compound & space group & system & experiment & theory & remark & ω$_{max}$(Γ) [cm-1] \\
\hline
monoclinic K$_{4}$H$_{2}$ClBr & #10 & - & - & HSE06 & without LO-TO splitting & 606 \\
tetragonal Cu$_{3}$In$_{3}$SiSe$_{8}$ & #81 & lattice fixed to that of Cu$_{3}$Ga$_{3}$SiSe$_{8}$ & - & PET-OMAD-S (machine-learned potential) & without LO-TO splitting & 436 \\
triclinic MgSc$_{2}$Se$_{2}$Te$_{2}$ & #1 & - & - & PBEsol & without LO-TO splitting & 290 \\
monoclinic Ca$_{2}$LaTaO$_{6}$ & #12 & [100], [010] shear strain component = +1.12% & - & r²SCAN & without LO-TO splitting & 774 \\
monoclinic MoSSe & #11 & - & MoSSe (Janus 2H-type monolayer, P3m1): highest zone-centre phonon = 441 cm⁻¹ (monolayer, 298 K, Raman) & r²SCAN+rVV10 & without LO-TO splitting & 453 \\
tetragonal Mn$_{4}$Al$_{3}$Si & #123 & - & - & MACE-MPA-0 (machine-learned potential) & doubtful: it relaxed to a cell whose proportions differ from the given one's by over 8%; without LO-TO splitting & 284 \\
tetragonal RhPt & #129 & - & - & MACE-MPA-0 (machine-learned potential) & without LO-TO splitting & 205 \\
monoclinic KSeO$_{2}$F (potassium fluoroselenite) & #11 & +1.6% strain applied along the [100] axis & - & HSE06 & without LO-TO splitting & 937 \\
tetragonal Li$_{4}$Co & #87 & - & - & HSE06 & without LO-TO splitting & 374 \\
triclinic V$_{2}$O$_{5}$ (vanadium pentoxide) & #2 & +2% strain applied along the [100] axis & unstrained V2O5 (layered V2O5 (PDF 41-1426), Pmmn): highest zone-centre phonon = 996 cm⁻¹ (powder, operando Raman spectroscopy) & rVV10 & without LO-TO splitting & 984 \\
Rb2CdF2Br2 & I4/mmm & - & - & B3LYP+SOC & without LO-TO splitting & 223 \\
trigonal InAl$_{2}$As$_{2}$P & #156 & - & - & SevenNet-0 (machine-learned potential) & without LO-TO splitting & 338 \\
rhombohedral CaSb$_{2}$SnO$_{6}$ & #146 & - & - & r²SCAN & doubtful; without LO-TO splitting & 718 \\
trigonal Zr$_{5}$VN$_{6}$ & #164 & - & - & PBEsol & not the ground state; doubtful; without LO-TO splitting & 554 \\
RbGaBr3 & C2/m & - & - & PBEsol & without LO-TO splitting & 304 \\
monoclinic Ba$_{3}$SrAg$_{4}$Se$_{6}$ & #8 & ε$_{biax}$ = -0.5% in the (100) plane & - & r²SCAN & without LO-TO splitting & 174 \\
trigonal Y$_{3}$PdZn$_{2}$ & #164 & - & - & PET-OMAD-S (machine-learned potential) & without LO-TO splitting & 168 \\
tetragonal NaCd$_{2}$AlS$_{4}$ & #121 & lattice fixed to that of NaMg$_{2}$AlS$_{4}$ & - & PBEsol & without LO-TO splitting & 466 \\
rhombohedral Ga$_{5}$P$_{3}$Sb$_{2}$ & #160 & -0.8% strain applied along the [11$\bar{2}$0] axis & - & r²SCAN & without LO-TO splitting & 366 \\
tetragonal ScAl$_{4}$P$_{5}$ & #82 & - & - & HSE06 & without LO-TO splitting & 427 \\
rhombohedral Ag$_{7}$TaO$_{6}$ & #146 & - & - & MACE-MPA-0+D3(BJ) (machine-learned potential) & without LO-TO splitting & 668 \\
tetragonal Ba$_{2}$Ag$_{2}$SeTeF$_{2}$ & #99 & ε$_{biax}$ = -1.5% in the (100) plane & - & PET-MAD-S 1.6 (machine-learned potential) & without LO-TO splitting & 258 \\
AlP3 & R-3m & - & - & PBEsol & without LO-TO splitting & 401 \\
tetragonal Zr$_{8}$Co$_{2}$NiPd & #89 & - & - & HSE06 & without LO-TO splitting & 210 \\